First-principles data

According to r2SCAN+rVV10, hexagonal BaAg₃Zn₂ (20-21) in No. 191 has an E_vac − EF of 3.20 eV.

At the r2SCAN level, tetragonal Zr₂AlSi₂ (100) in No. 127 shows an E_vac − EF of 4.26 eV.

At the r2SCAN+rVV10 level, the (100) surface of CsAu2Bi2 in P21/m shows an E_vac − EF of 3.50 eV.

At the r2SCAN level, hexagonal Li₂CaPt₃ (0001) in No. 191 shows an E_vac − EF of 2.75 eV.

At the r2SCAN level, orthorhombic V₂Cu (103) in No. 71 shows an E_vac − EF of 3.89 eV.

According to r2SCAN, hcp Y (20-23) has an E_vac − EF of 2.92 eV. Experimentally, Y (P63/mmc) has a work function of 3.1 eV (photoelectric measurement).

At the r2SCAN level, tetragonal Nb₄NiSi (111) in No. 124 (spin-paired calculation) shows an E_vac − EF of 4.07 eV.

According to r2SCAN, cubic CoAl₂ (110) in No. 225 (spin-paired calculation) has an E_vac − EF of 4.49 eV.

According to r2SCAN, the (021) surface of ScRh2Si in Cmcm has an E_vac − EF of 4.14 eV.

At the r2SCAN level, tetragonal Th₂MgGe₂ (211) in No. 127 shows an E_vac − EF of 3.49 eV.

At the r2SCAN level, monoclinic Ca₂MgCu₂ (20-1) in No. 15 shows an E_vac − EF of 3.12 eV.

At the r2SCAN+rVV10 level, the (310) surface of La3SnC in Pm-3m shows an E_vac − EF of 2.55 eV.